α-C2SH (Ca2SiO3(OH)2): calculated and measured properties

Density
- measured: 2.8 g/cm³ (α-dicalcium silicate hydrate, orthorhombic)
- measured: 2.721 g/cm³ (α-C2SH, X-ray density)
- calculated, r²SCAN: 2.74 g/cm³

Volume
- measured: 11.61 Å³/atom (diffraction)
- calculated, r²SCAN: 11.52 Å³/atom